crystal & symmetry & system & theory & remark & result & observed \\
\hline
CuAu-type GaInP2 & - & - & DFT-PBEsol & - & elastic constant C13 57.23 GPa; elastic constant C33 113.5 GPa; elastic constant C44 52.36 GPa; Poisson's ratio (Hill average) 0.272; Vickers hardness (empirical estimate) 6.099 GPa; longitudinal speed of sound in a polycrystal 5.338 km/s & - \\
TiTaAl2 & I4/mmm & - & DFT-PBEsol & - & elastic constant C13 106.4 GPa; elastic constant C33 210.9 GPa; elastic constant C44 127.2 GPa; Drude plasma energy (mean over directions) 4.983 eV; Drude plasma energy (in the basal plane) 4.902 eV; Drude plasma energy (along c) 5.141 eV & - \\
D022 Al3Ti & - & at p = 1.5 GPa & DFT-PBEsol & - & elastic constant C13 52.59 GPa; elastic constant C33 236.8 GPa; elastic constant C44 102.0 GPa; Poisson's ratio (Hill average) 0.181; longitudinal speed of sound in a polycrystal 8.385 km/s; transverse speed of sound in a polycrystal 5.234 km/s & Al3Ti (I4/mmm) at ambient pressure: Poisson's ratio 0.18; Al3Ti (tetragonal, I4/mmm) at ambient pressure: C13 45.5 GPa (single crystal), C33 217.5 GPa (single crystal), C44 92 GPa (single crystal) \\
AlB2-type B2Nb & P6/mmm & at p = 6 GPa & DFT-PBEsol & - & elastic constant C13 215.4 GPa; elastic constant C33 497.6 GPa; elastic constant C44 257.4 GPa; Poisson's ratio (Hill average) 0.212; longitudinal speed of sound in a polycrystal 9.471 km/s; transverse speed of sound in a polycrystal 5.725 km/s & - \\
NTaV & P3m1 & - & DFT-r2SCAN & - & elastic constant C13 185.3 GPa; elastic constant C33 450.8 GPa; elastic constant C44 107.2 GPa; Drude plasma energy (mean over directions) 5.253 eV; Drude plasma energy (in the basal plane) 5.055 eV; Drude plasma energy (along c) 5.628 eV & - \\
alpha-N2SZr2 & - & - & DFT-PBEsol & - & elastic constant C13 102.4 GPa; elastic constant C33 261.0 GPa; elastic constant C44 101.2 GPa; Poisson's ratio (Hill average) 0.287; longitudinal speed of sound in a polycrystal 7.072 km/s; transverse speed of sound in a polycrystal 3.865 km/s & - \\
Al2BGaN4 & I-4 & - & DFT-PBEsol & - & elastic constant C13 175.4 GPa; elastic constant C33 336.3 GPa; elastic constant C44 202.0 GPa; Poisson's ratio (Hill average) 0.241; Vickers hardness (empirical estimate) 21.82 GPa; longitudinal speed of sound in a polycrystal 10.02 km/s & - \\
2H-S2Sn & - & (0001)-plane biaxial strain: -1.5% & PBE+D3(BJ) & - & elastic constant C13 14.13 GPa; elastic constant C33 32.33 GPa; elastic constant C44 10.04 GPa; Poisson's ratio (Hill average) 0.247 & unstrained S2Sn (2H (also labelled 1T), trigonal berndtite, P-3m1): C33 39 GPa (single crystal, 295 K, rho*v_L^2 from time-domain Brillouin scattering velocity) \\
WMoC & P3m1 & - & DFT-r2SCAN & - & elastic constant C13 227.6 GPa; elastic constant C33 530.8 GPa; elastic constant C44 156.7 GPa; Drude plasma energy (mean over directions) 6.780 eV; Drude plasma energy (in the basal plane) 6.221 eV; Drude plasma energy (along c) 7.777 eV & - \\
As2B3Sb & P3m1 & - & DFT-PBEsol & - & elastic constant C13 40.01 GPa; elastic constant C33 305.3 GPa; elastic constant C44 98.96 GPa; Poisson's ratio (Hill average) 0.163; Vickers hardness (empirical estimate) 16.44 GPa; longitudinal speed of sound in a polycrystal 6.939 km/s & - \\
MgTe2Zn & P3m1 & - & DFT-PBEsol & - & elastic constant C13 27.21 GPa; elastic constant C33 78.92 GPa; elastic constant C44 12.02 GPa; Poisson's ratio (Hill average) 0.336; longitudinal speed of sound in a polycrystal 3.659 km/s; transverse speed of sound in a polycrystal 1.818 km/s & - \\
InAl2P2N & I-4m2 & - & DFT-PBEsol & - & elastic constant C13 77.24 GPa; elastic constant C33 105.5 GPa; elastic constant C44 51.07 GPa; Poisson's ratio (Hill average) 0.304; Vickers hardness (empirical estimate) 6.653 GPa; longitudinal speed of sound in a polycrystal 6.383 km/s & - \\
Al2AsSb & P-4m2 & - & DFT-PBEsol & - & elastic constant C13 46.40 GPa; elastic constant C33 91.83 GPa; elastic constant C44 42.18 GPa; Poisson's ratio (Hill average) 0.272; Vickers hardness (empirical estimate) 5.008 GPa; longitudinal speed of sound in a polycrystal 5.144 km/s & - \\
CsInSe2 & I4/mcm & - & DFT-PBEsol & - & elastic constant C13 7.94 GPa; elastic constant C33 73.19 GPa; elastic constant C44 9.63 GPa; Poisson's ratio (Hill average) 0.269; longitudinal speed of sound in a polycrystal 2.633 km/s; transverse speed of sound in a polycrystal 1.479 km/s & - \\
B2TaZr & P4/mmm & - & DFT-PBEsol & - & elastic constant C13 78.72 GPa; elastic constant C33 492.7 GPa; elastic constant C44 101.1 GPa; Drude plasma energy (mean over directions) 6.333 eV; Drude plasma energy (in the basal plane) 6.327 eV; Drude plasma energy (along c) 6.343 eV & - \\
PtAu & P4/mmm & - & DFT-PBE & - & elastic constant C13 172.8 GPa; elastic constant C33 221.3 GPa; elastic constant C44 43.87 GPa; Poisson's ratio (Hill average) 0.414; longitudinal speed of sound in a polycrystal 3.515 km/s; transverse speed of sound in a polycrystal 1.343 km/s & - \\
stumpflite (PtSb) & - & - & DFT-PBEsol & - & elastic constant C13 103.7 GPa; elastic constant C33 260.6 GPa; elastic constant C44 29.60 GPa; Drude plasma energy (mean over directions) 6.479 eV; Drude plasma energy (in the basal plane) 6.590 eV; Drude plasma energy (along c) 6.252 eV & - \\
CHfTa & R3m & - & DFT-PBEsol & - & elastic constant C13 121.1 GPa; elastic constant C33 336.4 GPa; elastic constant C44 23.91 GPa; Drude plasma energy (mean over directions) 4.776 eV; Drude plasma energy (in the basal plane) 4.408 eV; Drude plasma energy (along c) 5.437 eV & - \\
Hf2N4TiV & I4/mmm & - & DFT-PBEsol & not the ground state & elastic constant C13 103.7 GPa; elastic constant C33 632.0 GPa; elastic constant C44 130.6 GPa; largest spin moment on one atom 1.028 μB; Poisson's ratio (Hill average) 0.238; longitudinal speed of sound in a polycrystal 6.918 km/s & - \\
IrRu & P-3m1 & - & DFT-PBEsol & - & elastic constant C13 218.8 GPa; elastic constant C33 710.2 GPa; elastic constant C44 128.5 GPa; Poisson's ratio (Hill average) 0.291; longitudinal speed of sound in a polycrystal 5.870 km/s; transverse speed of sound in a polycrystal 3.188 km/s & - \\
AgAlTi & I4mm & - & DFT-r2SCAN & - & elastic constant C13 91.09 GPa; elastic constant C33 160.6 GPa; elastic constant C44 84.10 GPa; Drude plasma energy (mean over directions) 3.822 eV; Drude plasma energy (in the basal plane) 3.989 eV; Drude plasma energy (along c) 3.463 eV & - \\
BeHgS2 & R3m & - & DFT-PBEsol & - & elastic constant C13 53.33 GPa; elastic constant C33 171.7 GPa; elastic constant C44 29.57 GPa; Poisson's ratio (Hill average) 0.320; longitudinal speed of sound in a polycrystal 4.286 km/s; transverse speed of sound in a polycrystal 2.204 km/s & - \\
InB2N3 & P3m1 & - & DFT-PBEsol & - & elastic constant C13 115.8 GPa; elastic constant C33 678.8 GPa; elastic constant C44 96.96 GPa; Poisson's ratio (Hill average) 0.297; longitudinal speed of sound in a polycrystal 8.112 km/s; transverse speed of sound in a polycrystal 4.362 km/s & - \\
Al3P2As & I-4m2 & - & DFT-PBEsol & - & elastic constant C13 62.22 GPa; elastic constant C33 120.4 GPa; elastic constant C44 56.62 GPa; Poisson's ratio (Hill average) 0.274; Vickers hardness (empirical estimate) 6.580 GPa; longitudinal speed of sound in a polycrystal 7.025 km/s & - \\